Calculated properties

- BaPt2GeBi (space group P21/m), (100) surface, 9.5 Å film: r2SCAN+SOC (remark: doubtful: it includes the strain energy of another functional's geometry) γ_surf 0.59 J m⁻²
- hexagonal Sb2Te, Be_Sb defect (site 1 of 3), 1 in 24: r2SCAN-L (remark: doubtful: it includes the strain energy of another functional's geometry) substitutional energy 0.96 eV
- triclinic CuWO4 (space group P-1), In substituting for Cu, 1 in 4: DFT (PBEsol) (remark: not the ground state) density of states N(E) averaged over approximately EF ± 0.4 eV 0.264 states/eV per atom, spin polarization ratio near the Fermi energy -72.58 %, total magnetization of the cell 2 Bohr magnetons, largest atomic spin magnetic moment 0.490 Bohr magnetons
- ScAlN2 (space group R3m): r2SCAN meta-GGA lattice parameter a 3.253 Å, unit cell dimension c 32.48 Å
- Ba2Au6Ge3 (space group P31m): DFT (PBEsol) density of states N(E) averaged over approximately EF ± 0.4 eV 0.403 states/eV per atom
- D022 VAl3 (space group I4/mmm), As_V defect, 1 in 9: SOGGA11 density of states N(E) averaged over approximately EF ± 0.4 eV 0.391 states/eV per atom
- cubic KSrRhH6 (space group F-43m), (110) surface, 8.1 Å film: HSE06 hybrid DFT electron affinity χ 1.61 eV
- cubic RhCuAl2 (space group Fm-3m), Cu_Al[0] defect, 32-atom cell: r2SCAN meta-GGA average outward displacement of the defect's nearest neighbors 0.011 Å, largest displacement of a host atom 0.038 Å
- MgYPd (space group P-62m), Mn substituting for Mg, 1 in 9: r2SCAN+rVV10 density of states N(E) averaged over approximately EF ± 0.4 eV 0.724 states/eV per atom, spin polarization ratio near the Fermi energy -2.89 %, total magnetization of the cell 4.335 Bohr magnetons, largest atomic spin magnetic moment 4.306 Bohr magnetons
- monoclinic In3SnBi (space group C2/m): HSE12s+SOC (remark: doubtful) density of states N(E) averaged over approximately EF ± 0.2 eV 0.419 states/eV per atom
- tetragonal AgSn (space group I4/m), (101) surface, 8.9 Å film: DFT (PBEsol) density of states N(E) averaged over approximately EF ± 0.2 eV 0.409 states/eV per atom
- monoclinic WMoS4 (space group Cm), Se_S defect (site 1 of 4), 1 in 24: HSE06@PBE calculated largest energy gap near the Fermi level 1.422 eV, calculated energy separation between the highest filled and lowest empty states 1.422 eV [measured: undoped WMoS4 (alloy, P63/mmc): band gap = 1.4 eV (photoluminescence at ambient conditions)]